Simulation summary

formula & symmetry & observed & theory & remark & cell volume per atom [Å3/atom] \\
\hline
PtPdTe2Se2 & P21/c & - & PET-MAD-S 1.6 (machine-learned potential) & - & 22.3 \\
wolframite-type GaNbO4 & - & GaNbO4 (C2): volume 12.59 Å³/atom (diffraction) & DFT (PBEsol) & - & 10.6 \\
TaTi2Fe & Ama2 & - & MACE-MPA-0 (machine-learned potential) & doubtful: it relaxed to a cell whose proportions differ from the given one's by over 8% & 15.3 \\
Ti12Sn3Pb & Imm2 & - & r2SCAN meta-GGA & - & 17.9 \\
Sb6SeTe8 & C2/m & - & PET-OMat-S+D3(BJ) (machine-learned potential) & - & 31.2 \\
CaLa3InSnGe4 & Pm & - & DFT (PBEsol) & - & 25.1 \\
Pd8SbP2 & C2/m & - & PET-OMAD-S (machine-learned potential) & - & 15.0 \\
MoNi2Si3 & R3m & - & MACE-MPA-0 (machine-learned potential) & - & 13.9 \\
Rb2RuCl5Br & I4mm & - & SevenNet-0 (machine-learned potential) & - & 30.1 \\
BaCaTe4 & P4/nbm & - & MS0 & - & 35.5 \\
MgYAl & P-62m & - & DFT (PBEsol) & - & 23.1 \\
Hf2N2O & I4/mmm & - & MACE-MPA-0 (machine-learned potential) & - & 17.5 \\
PdRhSe3 & R-3 & - & PET-OMAD-S (machine-learned potential) & - & 19.1 \\
GaBP2 & P3m1 & - & PET-OMat-S+D3(BJ) (machine-learned potential) & - & 15.5 \\
GaAlBAs3 & Imm2 & - & r2SCAN meta-GGA & - & 19.6 \\
GaBiO4 & Cmmm & - & DFT (PBEsol) & - & 11.9 \\
Hf3Pd3BiSb2 & P-62m & - & r2SCAN meta-GGA & - & 20.0 \\
Ag2La4HgSn & Pmmm & - & r2SCAN meta-GGA & - & 29.1 \\
Hf4Ni3Cu & Pm & - & DFT (PBEsol) & - & 15.9 \\
Cd4ZnSe2S3 & P1 & - & DFT (PBEsol) & - & 24.8 \\
Cu8Ni4In3Sn & I4mm & - & DFT (PBEsol) & - & 13.2 \\
CrFe5Al4 & P4/mmm & - & DFT (PBEsol) & - & 11.3 \\
Nb2TaAu2 & Fmmm & - & DFT (PBEsol) & - & 17.3 \\
Sc4Ir2Zn & C2/m & - & DFT (PBEsol) & - & 18.5 \\